When WSeTe (space group P6₃mc) (ε_biax = -2.25% in the (0001) plane) is calculated with r²SCAN+D3(BJ)-ATM, the theoretical Eg is 1.08 eV.
We ran GGA-PBE on Bi₄Zn₅Mg (space group P4̄2m) and found that its crystal density is 6.736 g/cm3, its average nearest-neighbor distance is 2.853 Å, its lattice parameter along the a axis is 6.542 Å, its c-axis lattice parameter is 6.837 Å and its mean distance between the bismuth site and the 6 closest atoms is 2.876 Å.
When PbSi₂C₃ (space group Imm2) is calculated with GGA-PBEsol (remark: without LO-TO splitting), the highest Γ-point phonon frequency is 843 cm^-1.
We ran GGA-PBEsol on Si₃Ge₂Sn (space group P3m1) (+1% uniaxial strain parallel to [0001]) and found that its electronic density of states near the Fermi level (within about 0.2 eV) is 0.091 states/eV per atom.
When Zn₃Mg₂O₅ (space group Cm) (+2.4% equibiaxial strain in (001), other strain components zero) is calculated with r²SCAN, the electron effective mass m* is 0.27 m₀.
When elpasolite CLYC (space group Fm3̄m) is calculated with revPBE, the theoretical Eg is 5.03 eV. In the lab, it shows a band gap of 7.5 eV (estimate from optical spectroscopy).
We ran GGA-PBEsol on a sheet of ScBiSb2Te6 (+0.5% biaxial strain in its plane) (remark: doubtful) and found that its valence band maximum below the vacuum level is 4.90 eV.
We ran PET-OMat-S (machine-learned potential) on In3GaO6 (space group R3) (-1% biaxial strain in the (0001) plane) and found that its E_strain is 2.477 meV atom⁻¹ and its ⟨σ∥⟩ (tension positive) is -3.251 GPa.
When SrEu (space group Cmmm) (+4.5% shear strain between [010] and [001]) is calculated with GGA-PBEsol, the total magnetic moment per atom is 0.00 μ_B/atom.
When boron phosphide (BP) (space group P6₃/mmc) is calculated with optB88-vdW, the bulk elastic modulus is 74 GPa. As measured, BP (F-43m) has a bulk modulus of 172 GPa.
When MoSiC₂ (space group P6₃mc) (at 6 GPa) is calculated with revPBE, the density of states at the Fermi level is 0.321 states/eV per atom.
We ran PBE+D3(BJ) on germanium diselenide (GeSe₂) (space group P3̄m1) and found that its bulk elastic modulus is 36 GPa.
We ran HSE06@PBE on SnZrBa₂O₆ (space group Fm3̄m) (ε_biax = +2% in the (001) plane) and found that its theoretical Eg is 5.15 eV. In the lab, unstrained BaZr0.5Sn0.5O3 (alloy, Pm-3m) shows a band gap of 4.2 eV (UV-vis diffuse reflectance at room temperature).
When SnVAs₂Cl₂ (space group P2/m) (at 0.5 GPa) is calculated with DFT-LDA, the electronic density of states near the Fermi level (within about 0.2 eV) is 0.571 states/eV per atom, the spin polarization ratio near the Fermi energy is 29.28 % and the largest local spin magnetic moment μ_spin is 0.489 Bohr magnetons.
We ran GGA-PBE on cubic niobium monocarbide (ε_biax = +0.75% in the (001) plane) (remark: without LO-TO splitting) and found that its highest Γ-point phonon frequency is 531 cm^-1. When unstrained NbC (Fm-3m) is measured, the zone-centre TO phonon is 17 THz (zone-centre optical mode, TO and LO not distinguished).
We ran MACE-MPA-0 (machine-learned potential) on In7P5As2 (space group R3m) and found that its bulk elastic modulus is 64 GPa.
When a sheet of B2PN (+3% biaxial strain in its plane) is calculated with AM05, the EA is 3.39 eV.
When TiSiC2 (space group P3m1) (at 9 GPa) is calculated with GGA-PBE, the electron effective mass m* is 0.91 m₀.
When InAuO₂ (space group R3̄m) (-3% uniaxial strain parallel to [112̄0]) is calculated with GGA-PBEsol, the electronic density of states near the Fermi level (within about 0.2 eV) is 0.146 states/eV per atom, the E_strain is 5.500 meV atom⁻¹, the uniaxial tensile stress (negative in compression) is -3.801 GPa and the mean carrier speed at the Fermi energy is 2.311 10⁵ m/s.
When AlGaBN₃ (space group P3m1) is calculated with GGA-PBE, the lattice parameter along the a axis is 2.994 Å, the c-axis lattice parameter is 7.318 Å, the crystal density is 4.370 g/cm3, the average nearest-neighbor distance is 1.739 Å, the minimum distance from Al to its nearest neighbors is 1.859 Å and the maximum distance from Al to its first-shell neighbors is 1.892 Å.
We ran PBE+D3 on GeSiO₄ (space group Pmn2₁) and found that its electron effective mass m* is 0.36 m₀.
We ran SevenNet-0 (machine-learned potential) on a 2D sheet of tungsten ditelluride (WTe₂) (biaxial strain ε∥ = -0.75%) and found that its E_strain is 1.417 meV atom⁻¹ and its mean in-plane 2D stress (positive = tensile) is -0.842 N/m.
We ran GGA-PBE on VNbTa₂Si₂ (space group P3m1) and found that its electronic density of states near the Fermi level (within about 0.4 eV) is 0.558 states/eV per atom.
When InCuAg (space group I4mm) is calculated with GGA-PBE, the electronic density of states near the Fermi level (within about 0.2 eV) is 0.254 states/eV per atom and the mean carrier speed at the Fermi energy is 11.82 10⁵ m/s.